DFT results

NbScLaNaO6 (#12) / DFT (r2SCAN) (remark: doubtful) / hole mass (harmonic mean over directions) 2.766 m_e
intermetallic CuPtNiGa (#216) / SCAN / density of states within about 0.2 eV of the Fermi level 0.527 states/eV per atom / mean Fermi velocity 5.320 10⁵ m/s
niobium titanium vanadium silicide NbTiV2Si4 (#47), -1% biaxial strain in the (010) plane / DFT-PBEsol / lattice constant a 3.377 Å / lattice constant b 4.354 Å / lattice constant c 7.386 Å / density 5.427 g/cm³ / mean distance to the nearest neighbour 2.471 Å / shortest distance from Nb to its first shell of neighbours 2.577 Å
Ga4Al2SbPAs4 (C2), +2% biaxial strain in the (001) plane, other dimensions held / DFT (LDA) (remark: doubtful: the gap is so narrow that the bands may be inverted) / electron effective mass 0.03 m_e
Sn4Se5S3 (Cm), +0.5% uniaxial strain along [100] / r2SCAN+D3(BJ) / calculated smallest direct gap 0.664 eV
ZnMgSSe (#160) / DFT (LDA) / formation energy -1.04 eV/atom
SnSeTe (#156) / PBE+D3(BJ) / volume 27.1 Å³/atom
HgMg5Se2Te4 (#156) / DFT-PBEsol / calculated smallest direct gap 0.639 eV
NiBrI (R3m), +4.5% biaxial strain in the (0001) plane / vdW-DF-C09 / magnetic moment 0.00 μB/atom
zinc indium aluminum oxide Zn3InAlO6 (#160), -1% uniaxial strain along [0001] / PET-MAD-S 1.6 (machine-learned potential) (remark: without LO-TO splitting) / highest zone-center phonon 730 cm-1
L12 AgPt3 (#221), +1.5% biaxial strain in the (110) plane / WC (remark: doubtful) / mean Fermi velocity 3.952 10⁵ m/s
In4Te2SeS (#8) / PET-OMAD-S+D3(BJ) (machine-learned potential) / lowest optical phonon at the zone centre (negative if imaginary) 28.11 cm⁻¹
Cd6S5Te (P3m1), -0.75% biaxial strain in the (0001) plane / DFT-PBE / calculated band gap 0.00 eV
anti-rutile Ti2N, -1.5% uniaxial strain along [100] / GFN1-xTB (tight binding) (remark: without LO-TO splitting) / highest zone-center phonon 327 cm-1
Cd3MgZnSeTe4 (C222) / rSCAN / calculated smallest direct gap 1.397 eV
titanium platinum palladium silicide TiPtPd2Si4 (#6) / PET-OMAD-S (machine-learned potential) (remark: without LO-TO splitting) / highest zone-center phonon 395 cm-1
sodium copper selenide NaCuSe (#129), +1% uniaxial strain along [110] / DFT (LDA) / volume 17.8 Å³/atom [experimental value: unstrained NaCuSe (P4/nmm): volume = 19.11 Å³/atom (diffraction)]
Si5C3Ge2 (#119), -3% biaxial strain in the (001) plane / DFT-PBEsol (remark: doubtful) / energy relative to the unstrained cell 17.05 meV/atom
GeC5Si2 (#8), -2% uniaxial strain along [100] / DFT-PBE / energy relative to the unstrained cell 7.043 meV/atom / uniaxial stress, positive in tension -11.74 GPa
Pt3In3Ga2 (Pmm2) / PET-OMat-S (machine-learned potential) (remark: without LO-TO splitting) / highest zone-center phonon 232 cm-1
LuCaNH2 (#187) / TASK / calculated band gap 0.99 eV
ZrSiO4 (#216), -1% biaxial strain in the (110) plane / DFT-PBEsol / density 2.188 g/cm³ / mean distance to the nearest neighbour 1.676 Å / shortest distance from Zr to its first shell of neighbours 1.932 Å / longest distance from Zr to its first shell of neighbours 1.944 Å / strain normal to the (110) plane 1.334 % [experimental value: unstrained ZrSiO4 (zircon, I41/amd): density = 4.56 g/cm³ (theoretical density)]
HfTaSe2Te2, sheet, +4% uniaxial strain along a shortest lattice vector / DFT-PBE (remark: doubtful) / work function 4.42 eV
MnFe2 (Fmmm), -3% biaxial strain in the (001) plane / PET-OMat-S (machine-learned potential) / energy relative to the unstrained cell 23.86 meV/atom / mean in-plane stress, positive in tension -12.07 GPa
lithium tantalum niobium oxide Li2TaNbO6 (#148), -1.2% uniaxial strain along [0001] / rSCAN / electron effective mass 0.65 m_e
monoclinic InSe (C2/m), +2.4% biaxial strain in the (001) plane / PET-MAD-S 1.6+D3(BJ) (machine-learned potential) (remark: without LO-TO splitting) / highest zone-center phonon 216 cm-1 [experimental value: unstrained InSe (γ (3R), R3m): highest zone-centre phonon = 225 cm⁻¹ (single crystal, A1 nonpolar mode, Raman scattering)]
hafnium sulfide Hf2S (#194), at 12 GPa / DFT (r2SCAN) (remark: doubtful: the average over energy may be far from the value at the Fermi level itself, and can even change the other way) / density of states within about 0.2 eV of the Fermi level 0.361 states/eV per atom
ordered Cd0.5Hg0.5Se (#160) / DFT-PBEsol / lowest optical phonon at the zone centre (negative if imaginary) 26.43 cm⁻¹
W3ZrS4Se4 (P-6m2), -1.2% biaxial strain in the (0001) plane / optB88-vdW / volume 20.5 Å³/atom
hafnium titanium chromium nitride HfTi4Cr2N7 (#160) / DFT (r2SCAN) / density of states within about 0.4 eV of the Fermi level 0.323 states/eV per atom / spin polarisation near the Fermi level -14.73 % / largest spin moment on one atom 2.297 μB
BiTeCl (#186), +0.8% biaxial strain in the (0001) plane / r2SCAN+D3(BJ) / energy relative to the unstrained cell 0.529 meV/atom / mean in-plane stress, positive in tension 0.443 GPa
intermetallic W2Mo (#69), -0.75% uniaxial strain along [010] / DFT (r2SCAN) / calculated band gap 0.00 eV